Simulation summary

Formula  Symmetry  Method  Remark  Result  experiment
CoAgP₄  P2₁/c  SevenNet-l3i5 (machine-learned potential)  -  Hill shear modulus 30.49 GPa; Young's modulus E in the Hill approximation 84.75 GPa; Poisson's ratio (Voigt–Reuss–Hill average) 0.390; isotropic aggregate VP 5.731 km/s; aggregate shear-wave velocity VS 2.437 km/s; Debye temperature ΘD from the average sound velocity 327.7 K  -
MoVB₂  I4₁md  MACE-MPA-0 (machine-learned potential)  -  Hill shear modulus 194.5 GPa; Young's modulus E in the Hill approximation 477.0 GPa; second-order elastic constant C11 561.7 GPa; second-order elastic constant C12 204.8 GPa; second-order elastic constant C13 156.0 GPa; second-order elastic constant C33 476.3 GPa  -
Ga₂AlP₃  Imm2  SevenNet-l3i5 (machine-learned potential)  -  Hill shear modulus 40.15 GPa; Young's modulus E in the Hill approximation 102.9 GPa  -
ordered Ta₀.₅Nb₀.₅O₂  Cmmm  PET-OMat-S (machine-learned potential)  -  Hill shear modulus 94.99 GPa; Young's modulus E in the Hill approximation 250.7 GPa; Poisson's ratio (Voigt–Reuss–Hill average) 0.320; isotropic aggregate VP 6.827 km/s; aggregate shear-wave velocity VS 3.516 km/s; Debye temperature ΘD from the average sound velocity 509.6 K  -
ordered Mg₀.₇₅Cd₀.₂₅  Pm3̄m  CHGNet 0.3.0 (machine-learned potential)  -  Hill shear modulus 7.26 GPa; Young's modulus E in the Hill approximation 20.39 GPa; second-order elastic constant C11 41.39 GPa; second-order elastic constant C12 32.27 GPa; second-order elastic constant C44 9.92 GPa; Poisson's ratio (Voigt–Reuss–Hill average) 0.404  -
TaMo₂CN₂  Amm2  MACE-MPA-0 (machine-learned potential)  -  Hill shear modulus 160.3 GPa; Young's modulus E in the Hill approximation 424.4 GPa; Poisson's ratio (Voigt–Reuss–Hill average) 0.324; isotropic aggregate VP 7.465 km/s; aggregate shear-wave velocity VS 3.808 km/s; Debye temperature ΘD from the average sound velocity 583.1 K  -
ordered BaHg₀.₅Zn₀.₅O₂  P4/mmm  PBE+D3  -  Hill shear modulus 16.24 GPa; Young's modulus E in the Hill approximation 44.12 GPa; second-order elastic constant C11 112.2 GPa; second-order elastic constant C12 50.77 GPa; second-order elastic constant C13 19.33 GPa; second-order elastic constant C33 79.70 GPa  -
Ti (titanium)  Fm3̄m  EAM (force field)  -  Hill shear modulus 34.02 GPa; Young's modulus E in the Hill approximation 91.52 GPa; second-order elastic constant C11 119.9 GPa; second-order elastic constant C12 87.81 GPa; second-order elastic constant C44 55.98 GPa  Ti (P63/mmc): shear modulus 43.4 GPa (single crystal, Hill average of measured single-crystal constants); Ti (hcp, P63/mmc): Young's modulus 116 GPa
CdGeAs₂ (cadmium germanium diarsenide)  Amm2  SevenNet-l3i5 (machine-learned potential)  -  Hill shear modulus 11.42 GPa; Young's modulus E in the Hill approximation 31.66 GPa; frequency of the highest optical mode at Γ in the computed cell 234.5 cm-1; ΔE vs. I4̄2d order 66.93 meV/atom  CdGeAs2 (I-42d): shear modulus 28 GPa, Young's modulus 76.2 GPa
ordered Sc₀.₂₅Ga₀.₂₅Al₀.₅N  P3m1  PET-OMat-S (machine-learned potential)  -  Hill shear modulus 83.85 GPa; Young's modulus E in the Hill approximation 215.1 GPa; second-order elastic constant C11 296.7 GPa; second-order elastic constant C12 108.5 GPa; second-order elastic constant C13 96.84 GPa; second-order elastic constant C33 287.6 GPa  -
ordered Si₀.₈₇₅Ge₀.₁₂₅  P4̄3m  PET-OMat-S (machine-learned potential)  -  Hill shear modulus 58.84 GPa; Young's modulus E in the Hill approximation 143.1 GPa; second-order elastic constant C11 143.1 GPa; second-order elastic constant C12 54.13 GPa; second-order elastic constant C44 70.94 GPa; Poisson's ratio (Voigt–Reuss–Hill average) 0.215  -
HfSiC₂  R3m  r2SCAN meta-GGA  doubtful: the cell is unstable against strain in DFT  Hill shear modulus 37.86 GPa; Young's modulus E in the Hill approximation 105.8 GPa; second-order elastic constant C11 302.1 GPa; second-order elastic constant C12 91.72 GPa; second-order elastic constant C13 97.30 GPa; second-order elastic constant C33 384.9 GPa  -